{"compound": "Au2PdSn", "space_group": "R3m", "method": "PBEsol", "calculated bandgap energy [eV]": 0.00}
{"compound": "CuAuIn", "space_group": "Imma", "method": "OFR2", "calculated bandgap energy [eV]": 0.00}
{"compound": "tetragonal zircon BVO", "space_group": "I4_1/amd", "system": "+1.6% axial strain in the [100] direction", "method": "HSE06", "calculated bandgap energy [eV]": 3.95}
{"compound": "tantalum monoxide", "space_group": "R-3m", "system": "pressurized to 8 GPa", "method": "HSE06", "calculated bandgap energy [eV]": 0.00}
{"compound": "RbBaBi", "space_group": "P6_3/mmc", "system": "lattice fixed to that of RbBaSb", "method": "HSE06", "calculated bandgap energy [eV]": 0.58}
{"compound": "Pb2SSe", "space_group": "I4_1/amd", "system": "pressurized to 2 GPa", "method": "DSH", "calculated bandgap energy [eV]": 0.41, "experimental value": "PbS0.5Se0.5 (alloy, Fm-3m) at ambient pressure: band gap 0.33 eV (300 K)"}
{"compound": "As2SO6", "space_group": "C2/c", "method": "RS-DDH", "calculated bandgap energy [eV]": 6.41}
{"compound": "Pd5Ge2Si3", "space_group": "P4/mmm", "system": "lattice fixed to that of Ru5Ge2Si3", "method": "LDA", "calculated bandgap energy [eV]": 0.00}
{"compound": "VMo2W3", "space_group": "P4/mmm", "method": "HSE06", "calculated bandgap energy [eV]": 0.00}
{"compound": "PdGa", "space_group": "Pm-3m", "method": "HSEsol", "calculated bandgap energy [eV]": 0.00}
{"compound": "Si5C", "space_group": "P3m1", "system": "(0001) biaxial strain, ε = +0.8%", "method": "PBEsol", "calculated bandgap energy [eV]": 0.00}
{"compound": "InAlSb2", "space_group": "Pmm2", "method": "HSE06", "calculated bandgap energy [eV]": 1.17}
{"compound": "PtSn2S5Se", "space_group": "P3m1", "method": "HISS", "calculated bandgap energy [eV]": 1.06}
{"compound": "KNa2ZnH5", "space_group": "Immm", "system": "(001) biaxial strain, ε = -0.5%", "method": "B3PW91", "calculated bandgap energy [eV]": 2.32}
{"compound": "BaIrGe", "space_group": "P4/nmm", "system": "+3% biaxial strain in the (001) plane, other dimensions held", "method": "r2SCAN", "calculated bandgap energy [eV]": 0.00}
{"compound": "Hf2Zr2S5Te3", "space_group": "Pm", "method": "HSE06+D3(BJ)", "calculated bandgap energy [eV]": 0.00}
{"compound": "SnSi5C4Ge2", "space_group": "P3m1", "method": "HSEsol", "calculated bandgap energy [eV]": 0.00}
{"compound": "CaIn2PbBr6", "space_group": "R3", "method": "r2SCAN", "calculated bandgap energy [eV]": 3.37}
{"compound": "AlInGa2N3As", "space_group": "Cm", "method": "HISS", "calculated bandgap energy [eV]": 1.52}
{"compound": "Cu2InAlOSe3", "space_group": "P1", "method": "r²SCANh", "calculated bandgap energy [eV]": 0.88}
{"compound": "Ca4ScGa5O13", "space_group": "I-4", "method": "CAM-B3LYP", "calculated bandgap energy [eV]": 7.94}
{"compound": "GaAlIn2As2PSb", "space_group": "Pm", "method": "M06-SX", "calculated bandgap energy [eV]": 0.50}
{"compound": "hafnia", "space_group": "P4_2/nmc", "system": "(100) biaxial strain, ε = +2.4%", "method": "HSE06", "calculated bandgap energy [eV]": 6.28, "experimental value": "unstrained HfO2 (monoclinic, P21/c): band gap 5.7 eV"}
{"compound": "Ni4GeSi", "space_group": "P4/mmm", "method": "rev-vdW-DF2", "calculated bandgap energy [eV]": 0.00}
{"compound": "AgNb3O8", "space_group": "C2/c", "method": "HSE06", "calculated bandgap energy [eV]": 2.99}
{"compound": "Cs2LiScCl6", "space_group": "Fm-3m", "method": "evGW@r²SCAN", "calculated bandgap energy [eV]": 8.67}
{"compound": "Sn2GeSi", "space_group": "Pmm2", "method": "optB88-vdW", "calculated bandgap energy [eV]": 0.00}
{"compound": "Ti3VC2Sb2", "space_group": "P3m1", "method": "r²SCAN+D3(BJ)+SOC", "calculated bandgap energy [eV]": 0.00}
{"compound": "Al2CS", "space_group": "P-4m2", "method": "GW (G0W0@r²SCAN)", "calculated bandgap energy [eV]": 1.44}
{"compound": "CsPSO2", "space_group": "Immm", "method": "r²SCAN+D3(BJ)", "calculated bandgap energy [eV]": 3.85}
{"compound": "Rh3Al", "space_group": "P6_3/mmc", "method": "LDA", "calculated bandgap energy [eV]": 0.00}
{"compound": "Ba3STe2", "space_group": "P-3m1", "method": "ωB97X", "calculated bandgap energy [eV]": 6.64}